Simulation summary

compound  space group  case  expt.  theory  remark  volume [A^3/atom]
In6AlN7  R3m  -  -  DFT (PBEsol)  -  14.8
hexagonal intermetallic ZrPtIn  P-62m  -  -  HSE06 hybrid DFT  -  19.4
tetragonal intermetallic Zr₄Ta₄ZnAu₃  I4mm  -  -  r²SCAN+D3(BJ)-ATM  -  18.8
AlTlBiAsTe4  P2/m  -  -  HISS  -  30.5
orthorhombic zirconium tantalum silicide (ZrTaSi)  Fmmm  -  -  optB86b-vdW  -  17.4
hexagonal ZnS  -  -  volume = 19.81 Å³/atom (diffraction)  DFT (PBEsol)  -  19.2
tetragonal barium lutetium oxide (Ba₂Lu₂O₅)  P4/mmm  -  -  PBEsol+D3(BJ)  -  16.6
monoclinic barium phosphide (BaP₄)  P2₁/c  -  -  PET-OMAD-S (machine-learned potential)  doubtful: it relaxed to a cell whose proportions differ from the given one's by over 8%  26.5
Zr3AgZn2  P4/mmm  -  -  r2SCAN meta-GGA  -  18.9
tetragonal Ga₂BAs₃  I-4m2  biaxial ε∥ = +1.5%, (001) plane  -  MS-PBEl  -  20.2
ZnSnAsSb  R3m  -  -  r2SCAN meta-GGA  -  28.3
orthorhombic ZnGeO₃  Amm2  -  -  DFT (PBEsol)  -  14.3
tetragonal hafnium aluminum carbide (HfAlC₂)  P4/mmm  +2.4% [001] uniaxial strain  -  HSE06 hybrid DFT  -  11.6
orthorhombic barium zinc indium germanide (BaZnIn₂Ge)  Imm2  -  -  PET-OMat-S (machine-learned potential)  -  27.2
rhombohedral gallium sulfide (GaS)  R-3m  -  GaS (P63/mmc): volume = 21.57 Å³/atom (diffraction)  r²SCAN+D3(BJ)  -  21.5
Pd4Pt2Ge3  Amm2  -  -  PET-OMat-S (machine-learned potential)  -  15.7